DFT (PBEsol) run on LaFe4P12 (lanthanum iron phosphide) in Im-3, biaxially strained by +0.5% in the (001) plane finished: strain energy per atom = 0.785 meV atom⁻¹, average in-plane stress (tensile positive) = 1.941 GPa
DFT (PBE) run on Y2InGa3N6 in P31m, -3% biaxial strain in the (0001) plane finished: calculated direct band gap = 1.593 eV
PET-OMat-S (machine-learned potential) run on Zr3Si3C4Ge2 in P3m1 (remark: doubtful: it includes the strain energy of another functional's geometry) finished: E_f = 0.02 eV atom⁻¹
DFT (PBEsol) run on Sn4S7Te in R3m finished: calculated Eg = 0.24 eV
Stillinger-Weber (force field) run on Hg8SSe4Te3 in P3m1 finished: wavenumber of the lowest-lying optical phonon at the Brillouin zone centre (negative if imaginary) = 15.46 1/cm
DFT (r2SCAN) run on Pd in Fm-3m finished: mean atomic volume = 15.0 Å3/atom [experiment: volume 14.71 Å³/atom (diffraction)]
DFT (r2SCAN) run on ZrTaNb2N4 (zirconium tantalum niobium nitride) in P3m1, biaxially strained by +1.2% in the (0001) plane finished: perpendicular strain ε⊥ along the (0001) normal = -0.560 %
DFT (PBE) run on NbCrCN in P3m1, at the lattice parameters of NbMoCN (remark: doubtful) finished: bulk resistivity × MFP, basal plane = 14.48 10⁻¹⁶ Ω m², ρ × λ parallel to the c axis = 29.46 10⁻¹⁶ Ω m²
DFT (PBEsol) run on ZrCrN2 (zirconium chromium nitride) in P-6m2, at the lattice parameters of ZrWN2 finished: average nearest-neighbor distance = 2.102 angstrom, mean distance between the chromium site and the 5 closest atoms = 2.137 angstrom
DFT (PBE) run on Sn2As2O7 in P21/c finished: E_f = -1.07 eV atom⁻¹
DFT (PBE) run on cadmium silicon phosphide in P-4m2, under 2 GPa (remark: without LO-TO splitting) finished: maximum zone-center phonon frequency (no LO-TO splitting) = 496 1/cm
r2SCAN+rVV10 run on HfZrS4 (hafnium zirconium sulfide) in P1 (remark: doubtful: it includes the strain energy of another functional's geometry) finished: energy measured from that of the C2/m ordering with an unlike-pair fraction of 33% = 0.200 meV atom⁻¹
r2SCAN+rVV10 run on VTa2NbC4 (vanadium tantalum niobium carbide) in Pmm2, uniaxially strained by -2.25% along [100], zero transverse strain finished: strain energy per atom = 10.72 meV atom⁻¹, σ (uniaxial, tension positive) = -14.16 GPa
PET-OMat-S (machine-learned potential) run on Al2RuFeO6 (aluminum ruthenium iron oxide) in R3, biaxially strained by +2.25% in the (0001) plane finished: mean atomic volume = 10.1 Å3/atom
DFT (PBEsol) run on beta-PtTi (remark: doubtful: the cell is unstable against strain in DFT) finished: elastic tensor component C11 = 172.2 GPa, elastic tensor component C12 = 219.9 GPa, elastic tensor component C44 = 57.62 GPa
DFT (PBEsol) run on Co2RhNiP2 (cobalt rhodium nickel phosphide) in P-62m (remark: doubtful) finished: N(E) within ~0.4 eV of EF = 0.809 states/eV per atom, spin polarisation in the vicinity of the Fermi level = -38.75 %